Calculated properties

With hybrid DFT (HSE06), we obtain for O3 Pb1 Ti1 (010) (space group C2/m, No. 12) (t_film = 3.8 Å) a calculated lowest direct bandgap of 4.464 eV.
Calculations on S1 Se5 Sn2 Ta1 (space group Cm, No. 8) with BEEF-vdW (remark: doubtful: it includes the strain energy of another functional's geometry) yield a ΔH_f of -0.46 eV atom⁻¹.
Calculations on C_N (site 4 of 4) in N3 Nb2 Ta1 (space group Imm2, No. 44) (on 1 of 12 sublattice sites) with DFT-PBEsol yield a DOS near E_F (about ±0.4 eV) of 0.245 states/eV per atom.
With r²SCAN+rVV10, we obtain for a neutral Ti vacancy in Ba3Ti2MnO9 (space group P-3m1) (30-atom cell) (remark: doubtful: the moment doesn't fit the electron count, so bands are partly filled on this k-mesh) a total spin moment per cell of 6.367 μ_B and a highest spin magnetic moment among all atomic sites of 2.549 μ_B.
Calculations on neutral V_Al in Al1 Ir1 Mo4 Nb2 (space group Pm, No. 6) (32-site supercell, all Δμ = 0 relative to the elemental phases) with mBEEF (remark: doubtful: it includes the strain energy of another functional's geometry) yield a defect formation enthalpy ΔH_f of 4.02 eV.
Calculations on Ge6 In1 Te8 (space group R-3, No. 148) with r²SCAN+rVV10 yield a volume of 30.4 Å³/atom.
With vdW-DF-cx, we obtain for neutral V_Zr (next to 4 Se and 2 Te) in a sheet of Se3 Te1 Zr2 (periodic cell with 24 atoms) a calculated largest gap near E_F of 0.694 eV and a calculated energy of the lowest unoccupied state relative to the highest occupied state of 0.694 eV.
Calculations on the (100) surface of In3PAs2 (space group Imm2) (4.3 Å film) with hybrid DFT (HSE06) yield a calculated band gap E_g of 2.32 eV. As measured, bulk In3PAs2 (alloy, F-43m) has a band gap of 0.7 eV (0 K, transmission edge and photoluminescence).
With HISS+SOC, we obtain for double perovskite Ba2CaTeO6 (110) (t_film = 5.9 Å) an E_vac − E_CBM of 2.37 eV.
Calculations on P_N in Ca4 N1 Pd2 (space group I4/mmm, No. 139) (on 1 of 5 sublattice sites) with DFT (r2SCAN) yield a lattice parameter a of 4.844 Å, a lattice constant c of 14.60 Å, an average distance from the dopant site to its 6 nearest neighbors of 2.667 Å and a per-atom volume change ΔV/V_0 of 4.945 %.
Calculations on Ni3 Y2 (space group Cmce, No. 64) with DFT (LDA) yield a DOS near E_F (about ±0.2 eV) of 0.734 states/eV per atom.
With hybrid DFT (HSE06), we obtain for a (100) slab of Mo1 Ta3 (thickness ≈ 9 Å, indexed as {110} in the underlying cubic cell) a WF of 4.83 eV.